Simulation summary

| crystal | symmetry | system | method | remark | result | observed |
|---|---|---|---|---|---|---|
| ordered In₀.₆Al₀.₄As | R3m | at 2 GPa | HSE | without LO-TO splitting | highest zone-center phonon 380 cm⁻¹ | - |
| Sr2CaPd3Si6 | C2/m | on the lattice of Sr2CaNi3Si6 | r²SCAN | - | density of states within about 0.4 eV of the Fermi level 0.260 states/eV per atom | - |
| α-Ti | P63/mmc | -0.5% uniaxial strain along [11-20] | GFN1-xTB (tight binding) | - | volume 18.3 Å³ per atom | unstrained Ti (P63/mmc): volume = 17.64 Å³/atom (diffraction) |
| ordered Mg₀.₅Cd₀.₅HOCl | P3m1 | - | LDA | - | electron effective mass 0.37 electron masses | - |
| ZrTi₂O₆ | Cm | - | GGA-PBEsol | - | lowest optical phonon at the zone centre (negative if imaginary) 102.9 cm⁻¹; mean electronic relative permittivity 5.928; long-wavelength refractive index (mean over directions) 2.435 | - |
| B3 magnesium sulphide | - | - | OFR2 | - | volume 22.2 Å³ per atom | MgS (Fm-3m): volume = 17.61 Å³/atom (diffraction) |
| Ag₂ZrCl₆ | R3̄ | - | r2SCAN+D3(BJ) | - | lowest optical phonon at the zone centre (negative if imaginary) 31.05 cm⁻¹ | - |
| ordered Ba₀.₇₅Ca₀.₂₅S | Cmmm | - | GGA-PBEsol | - | static dielectric constant 16.6 | - |
| AgSF₆ | Fm3̄m | - | PET-MAD-S 1.6 (machine-learned potential) | without LO-TO splitting | highest zone-center phonon 568 cm⁻¹ | - |
| cadmium(II) sulfide | R3m | - | SCAN+rVV10 | - | formation energy -0.79 eV per atom | CdS (greenockite, P63mc): formation enthalpy = -161.9 kJ/mol (298.15 K) |
| GeSi₅C₅Sn | P3m1 | +1.6% biaxial strain in the (0001) plane | HSE | - | volume 12.8 Å³ per atom | - |
| sodium orthotantalate | C2/m | - | SevenNet-l3i5 (machine-learned potential) | - | shear modulus (Hill average) 49.83 GPa; Young's modulus (Hill average) 123.5 GPa; highest zone-centre vibration of the computed cell 700.8 cm⁻¹; Poisson's ratio (Hill average) 0.239; longitudinal speed of sound in a polycrystal 5.215 km/s; transverse speed of sound in a polycrystal 3.055 km/s | - |